First-principles data

Crystal  Space group  Case  Method  Remark  Theoretical band gap [eV]  measured
CsRb₃Te₂Cl₈Br₄  P-4m2, no. 115  -  DSH  -  4.4  -
Zr₂NbIn  -  slab cut parallel to the (110) plane, thickness: approx. 12 Å  DFT-HSE06  -  0.0  -
HfTiTe₄  P2/m, no. 10  2D sheet, 2-layer-thick film  HSE06+D3(BJ)  -  0.0  -
SrTlO2Br  P21/m  -  WC  -  2.0  -
(100)-oriented CaMgBi surface  I4/mmm, no. 139  6.8 Å thick  DFT-HSE06  -  0.0  -
Na₅LiBi₂O₈  Cmmm, no. 65  -  DD-r²SCANH  -  2.9  -
silver(II) fluoride (AgF₂)  I4/mcm, no. 140  (100)-oriented surface, 8.3 Å thick  DFT-r2SCAN  -  0.3  bulk AgF2 (alpha-AgF2, Pbca): band gap 2.2 eV (ceramic, spectroscopic ellipsometry)
Sn₄Hg₂SeS₂Te₃  Pm, no. 6  -  GW (G0W0@r²SCAN)  -  0.7  -
Zn₆TeS₅  P31m, no. 157  -  DFT-r2SCAN  -  2.3  -
BaIrP  Cmce  (010) surface, 7.7 Å film  DFT-HSE06  doubtful  0.2  -
CsCaBr3  Cmcm  -  HSE12s  -  5.6  -
(001)-oriented Pt₅PdCu₆ surface  P2/m, no. 10  13.0 Å thick  HSE12s  -  0.0  -
(100)-oriented perovskite strontium hafnium sulfide surface  -  7.0 Å thick  HISS+SOC  -  3.3  -
In4Au8BiSb3  Fmm2  -  DFT-r2SCAN  -  0.0  -
CaTlBr₃  P2₁/m, no. 11  -  DFT-HSE06  -  4.5  -
(11-20)-oriented LiBaBi surface  P6₃/mmc, no. 194  12.4 Å thick  DFT-HSE06  -  0.8  -